Calculated properties

TlIn2I3, two-dimensional crystal by r2SCAN (remark: doubtful: it includes the strain energy of another functional's geometry) → formation energy -0.7 eV/atom
monoclinic Be2CdZnTe3Se (Cm) by PET-OMat-S (machine-learned potential) → formation energy -0.5 eV/atom
monoclinic TiSnS4 (P2/m), two-dimensional crystal, number of layers: 1 by PET-OMat-S (machine-learned potential) (remark: doubtful: it includes the strain energy of another functional's geometry) → formation energy -0.8 eV/atom
Sn2Ge2Hf3SiO16 (Pmm2) by PBE (remark: doubtful: it includes the strain energy of another functional's geometry) → formation energy -2.3 eV/atom
tetragonal TaMoN (P4/nmm) by PBE → formation energy -0.8 eV/atom
monoclinic Co8As3P (Pm) by PBEsol (remark: doubtful) → formation energy -0.3 eV/atom
monoclinic lead(II) sulfite (PbSO3) (P21/m) by r2SCAN → formation energy -1.4 eV/atom [experiment: PbSO3 (Pnma): formation enthalpy = -657 kJ/mol (298.15 K)]
monoclinic Ta2Br5Cl3 (Cm) by PBE+D3(BJ) → formation energy -1.2 eV/atom
monoclinic hafnium titanate (HfTiO4) (C2/m) by r2SCAN+D3(BJ)-ATM (remark: doubtful: it includes the strain energy of another functional's geometry) → formation energy -3.5 eV/atom [experiment: HfTiO4 (orthorhombic alpha-PbO2 type, disordered, Pbcn): formation enthalpy = -2034 kJ/mol, or -3.513 eV/atom (powder, 298 K, oxide-melt solution calorimetry with tabulated oxide enthalpies)]
Hf2CN (C2/m) by PBE → formation energy -1.4 eV/atom
ScAlN2 (R-3m) by WC (remark: doubtful: it includes the strain energy of another functional's geometry) → formation energy -1.9 eV/atom
Bi3SbSeTe5 (Cm) by LDA (remark: doubtful: it includes the strain energy of another functional's geometry) → formation energy -0.2 eV/atom